Computed values

At the PBE+D3 level, BaLa2O5Zn in I4/mcm, no. 140 shows a computed Eg of 3.16 eV. In the lab, BaLa2O5Zn (I4/mcm) shows an optical gap of 4.7 eV (roughly, from a Tauc plot for an indirect gap, at an unstated temperature, by diffuse reflectance, on a powder).

According to PBE0, B20 CoSi has a B0 of 211 GPa. In the lab, it shows a bulk modulus of 207 GPa.

According to hybrid DFT (HSE06), Yb2CdS4 in Fd-3m has an a-axis lattice constant of 11.123 Å. When it is measured, a = 11.068 Å (spinel).

At the r2SCAN, corrected for spin-orbit coupling level, stibnite S3Sb2 shows a computed Eg of 1.51 eV. When it is measured, the band gap is 1.7 eV (orthorhombic stibnite, single crystal, optical absorption).

According to HSE06+D3, CuSe3Br in Pmna has an elastic modulus C33 of 77.9 GPa, an elastic modulus C44 of 19.0 GPa and an elastic modulus C66 of 14.6 GPa.

According to hybrid DFT (HSE06), Ag5S4Sb in Cmc21, no. 36 has an a-axis lattice constant of 7.766 Å, a b-axis lattice constant of 12.533 Å and a lattice parameter c of 9.020 Å. As measured, it has a = 7.833, b = 12.458, c = 8.527 Å (single crystal, 293 K, single-crystal X-ray diffraction, on the paper's own axes).

At the HSEsol level, delta′-Al3Li shows an orientation-averaged shear modulus G of 48.4 GPa, an isotropic Young's modulus of 118 GPa, an orientation-averaged Poisson's ratio of 0.217, an elastic modulus C11 of 151 GPa, an elastic modulus C12 of 28.6 GPa and an elastic modulus C13 of 28.6 GPa.

According to vdW-DF3-opt2, KO10V4 in Cmcm, no. 63 (remark: the same as without the splitting, since it is a metal in vdW-DF3-opt2) has an ω_max(Γ) with LO-TO splitting of 1046 cm⁻¹.